NiSi (Pmmn), (001) biaxial strain, ε = +0.75% | GGA-PBE | unit cell dimension a 3.055 angstrom | unit cell dimension b 3.296 angstrom | lattice constant c 4.700 angstrom | ρ 6.091 g cm⁻³ | average nearest-neighbor distance 2.348 angstrom | minimum first-shell coordination distance d_min of Ni 2.348 angstrom; vs measured: NiSi (Pmmn): a = 3.027 Å (powder XRD, on the paper's own axes); unstrained NiSi (Pnma): density = 5.93 g/cm³
HgPSe₂S, atomically thin sheet | GGA-PBEsol | unit cell dimension a 6.334 angstrom | unit cell dimension b 6.495 angstrom | average nearest-neighbor distance 2.207 angstrom | out-of-plane distance between the outermost atoms 3.963 angstrom
MnFeNi2 (Pmmm), +2% biaxial strain in the (001) plane | GGA-PBEsol | unit cell dimension a 2.532 angstrom | unit cell dimension b 3.613 angstrom | lattice constant c 4.907 angstrom | ρ 8.438 g cm⁻³ | average nearest-neighbor distance 2.440 angstrom | minimum first-shell coordination distance d_min of Mn 2.453 angstrom
SnZrS₄ (P3̄m1) | r2SCAN+D3(BJ) | unit cell dimension a 3.664 angstrom | lattice constant c 11.76 angstrom | ρ 4.109 g cm⁻³ | average nearest-neighbor distance 2.566 angstrom
Fe₂BaAs₂O₈ (R3̄) | PBE+U | unit cell dimension a 5.088 angstrom | lattice constant c 24.28 angstrom
InGaO3 (R3c), -3% biaxial strain in the (11-20) plane | GGA-PBE | unit cell dimension a 5.243 angstrom | lattice constant c 13.62 angstrom | ρ 6.961 g cm⁻³ | average nearest-neighbor distance 1.979 angstrom | minimum first-shell coordination distance d_min of O 1.933 angstrom | distance from O to its farthest first-shell neighbor 2.299 angstrom
Ru₂WZr₃Si₃ (Amm2), (100) biaxial strain, ε = +1.5% | GGA-PBEsol | unit cell dimension a 3.440 angstrom | unit cell dimension b 11.96 angstrom | lattice constant c 7.015 angstrom | ρ 8.562 g cm⁻³ | average nearest-neighbor distance 2.576 angstrom | minimum first-shell coordination distance d_min of Ru 2.420 angstrom
Se2S (C2), -2% biaxial strain in the (001) plane | PBE+D3(BJ) | unit cell dimension a 6.757 angstrom | unit cell dimension b 4.156 angstrom | lattice constant c 4.949 angstrom | ρ 4.541 g cm⁻³ | average nearest-neighbor distance 2.276 angstrom | minimum first-shell coordination distance d_min of Se 2.276 angstrom